First-principles data

With PW91, we obtain for SnSi3O8 (space group P2/m) a theoretical electronic band gap of 2.76 eV.
With LDA, we obtain for the Co-Ni-Cu compound Co2Ni2Cu (space group R3m) (biaxially strained by -0.75% in the (0001) plane) (remark: doubtful) a mean in-plane stress (negative in compression) of -4.123 GPa.
With revPBE, we obtain for the Ir-Cu-Al compound IrCu2Al3 (space group Fmm2) (P = 6 GPa) a theoretical electronic band gap of 0.00 eV.
In experiments on HfSiO4 (I41/amd), the formation enthalpy is -2050 kJ/mol, or -3.542 eV/atom (powder, 298 K, drop solution calorimetry). With SevenNet-l3i5+D3(BJ) (machine-learned potential), we obtain for HfSiO4 (hafnium(IV) silicate) (space group P-6m2) an E_form of -3.02 eV/atom.
Calculations on Sc3Ga2AlN6 (scandium gallium aluminum nitride) (space group Cm) (biaxially strained by +1.6% in the (100) plane) with PBEsol0 yield a theoretical electronic band gap of 4.04 eV.
Calculations on the Fe-Pd-Ni compound FePdNi2 (space group Pmm2) ([010]–[100] shear strain: +0.75%) with PET-OMat-S (machine-learned potential) yield a strain energy per atom of 0.242 meV per atom and a shear component of the stress tensor of 0.846 GPa.
Calculations on NiCoB2 (nickel cobalt boride) (space group P2_1/m) with PET-OMat-S (machine-learned potential) yield a G_VRH of 118.9 GPa, a VRH-averaged elastic modulus E of 312.0 GPa, a Hill-averaged Poisson ratio of 0.312, a vL (polycrystal) of 7.705 km s⁻¹, a transverse acoustic velocity vT in polycrystalline form of 4.027 km s⁻¹ and a θD^el of 673.8 K.
Calculations on Sr2HfRuO6 (space group P4/mmm) with PBE yield an atomic volume of 13.3 Å^3/atom.
Experiment gives YNbO4 (M fergusonite (monoclinic), C2/c) a highest zone-centre phonon of 832 cm⁻¹ (Raman-active modes only, Raman spectroscopy). Calculations on YNbO4 (yttrium orthoniobate) (space group P-4m2) with optB88-vdW (remark: without LO-TO splitting) yield a top zone-centre optical mode of 634 1/cm.
With PBE, we obtain for ordered Si0.5Ge0.5O2 (space group P2_1) a theoretical lowest direct bandgap of 4.317 eV.
With PBE, we obtain for Mg3P2 (trimagnesium diphosphide) (space group P-3m1) a harmonic mean of the directional hole effective masses of 0.304 m0, a G_VRH of 28.37 GPa, a VRH-averaged elastic modulus E of 73.51 GPa, an elastic modulus C11 of 111.7 GPa and an elastic modulus C12 of 49.22 GPa.
With rSCAN, we obtain for B2 AlIr (remark: doubtful) a density of electronic states g(E) within roughly 0.2 eV on either side of the Fermi level of 0.235 states/eV per atom.